According to HSE06 hybrid DFT, the (001) face of BaPt4In6 (I-42m, tetragonal) (14.9 Å film) has an E_vac − EF of 3.91 eV.
According to HSE06 hybrid DFT, the (010) surface of MgHg2SSe2 (Cmc21) (7.3 Å film) has a calculated direct band gap of 2.041 eV.
At the DFT (PBEsol) level, the (10-10) surface of W2Co3Ni3 (R32) (5.8 Å film) shows a DOS within ~0.2 eV of EF of 1.174 states/eV per atom, a spin polarization ratio near the Fermi energy of -17.54 % and a highest spin moment of any atom of 1.282 Bohr magnetons.
At the r2SCAN meta-GGA level, the (110) face of CoPdAs6 (C2/m, monoclinic) (8.9 Å film) shows a DOS within ~0.2 eV of EF of 0.298 states/eV per atom.
At the r²SCAN+SOC level, the (001) face of InSnI3 (C2/m, monoclinic) (11.6 Å film) (remark: doubtful: it includes the strain energy of another functional's geometry) shows a surface energy σ of 0.05 J m⁻².
According to SevenNet-0 (machine-learned potential), Ru2NiCuAl4 (I4mm, tetragonal) (remark: without LO-TO splitting) has a highest-frequency Γ mode without LO–TO splitting of 333 cm-1.
At the r2SCAN meta-GGA level, Sn at the Sb position in Ga4GeSb2Te (I-42m, tetragonal) (1 in 10) (remark: doubtful) shows a substitutional energy of 0.83 eV.
According to HSE06 hybrid DFT, Li2ZrCoCu2Al3 (Amm2, orthorhombic) has an atomic volume of 14.7 A^3/atom.
At the HSE06 hybrid DFT level, the (11-20) face of AgCu3Ni2Sn2 (R-3m, rhombohedral) (4.3 Å film) (remark: doubtful) shows an E_vac − EF of 4.43 eV.
According to PBEsol+U, CuCrGeS4 (C2/m) has a highest spin moment of any atom of 3.137 Bohr magnetons.
According to DFT-LDA, a neutral N interstitial in Ti3In (Fm-3m) (32-atom cell) (remark: doubtful) has a total magnetization of the cell of 9.201 Bohr magnetons.
At the MACE-MPA-0 (machine-learned potential) level, Ru4IrCo9 (P3m1, trigonal) shows a bulk elastic modulus of 232 GPa.
According to HSE06 hybrid DFT, CuPd5AuSn (Amm2, orthorhombic) has a formation energy of -0.41 eV per atom.
At the PET-OMat-S (machine-learned potential) level, CaIr2SiGe (I4mm, tetragonal) shows an atomic volume of 17.6 A^3/atom.
Experimentally, undoped CaMoO4 (I41/a) has a band gap of 4.76 eV (single crystal, optical absorption edge). At the DD-RSH-CAM level, Cr substituting for Ca in scheelite-type CaMoO4 (I41/a) (1 in 4) shows a calculated widest DOS gap near the Fermi level EF of 5.061 eV, a calculated energy separation between the highest filled and lowest empty states of 5.061 eV, a total magnetization of the cell of 4 Bohr magnetons and a highest spin moment of any atom of 3.445 Bohr magnetons.
According to DFT-LDA, CaMgAg4Au (I-4m2, tetragonal) (remark: doubtful: it includes the strain energy of another functional's geometry) has a formation energy of -0.27 eV per atom.
According to r2SCAN meta-GGA, the (010) surface of Sc6SiSe3S2 (C2/m) (11.2 Å film) has an E_vac − EF of 2.87 eV.
According to PET-OMat-S (machine-learned potential), a neutral Cs-site vacancy in CsLaTe2 (R-3m, rhombohedral) (28-atom cell, from the pure elements) has a defect formation enthalpy ΔHf of 2.46 eV.
According to r²SCAN+SOC, the (001) face of LaPtGe2 (Cmcm, orthorhombic) (4.4 Å film) has a calculated band-gap energy of 0.00 eV.
According to vdW-DF2, Co3PdNi2 (P4/mmm, tetragonal) has a DOS within ~0.2 eV of EF of 1.186 states/eV per atom, a spin polarization ratio near the Fermi energy of -76.44 % and a highest spin moment of any atom of 1.725 Bohr magnetons.
According to r²SCAN+SOC, the (110) face of Pt3Pd2 (I4/mmm, tetragonal) (7.8 Å film) has an E_vac − EF of 5.38 eV.
According to DFT (PBEsol), the (11-20) face of Hf2ZrC2N (P-3m1, trigonal) (9.8 Å film) has an E_vac − EF of 3.45 eV.
According to PET-OMAD-S (machine-learned potential), Al at the Ga position (10-fold site) in BaZn2Ga6 (P4/mmm, tetragonal) (1 in 24) has a substitutional energy of -0.05 eV.
According to HSEsol, the (010) face of CoNiB (Fdd2, orthorhombic) (6.9 Å film) (remark: doubtful: it includes the strain energy of another functional's geometry) has a surface energy σ of 2.64 J m⁻².